formula & symmetry & functional & volume [Å³ per atom] & measured \\
\hline
Li2AuSn & F-43m & GGA-PBEsol & 16.7 & volume 16.68 Å³/atom (diffraction) \\
trigonal intermetallic Ag2CuIn & P3m1 & rev-vdW-DF2 & 17.9 & - \\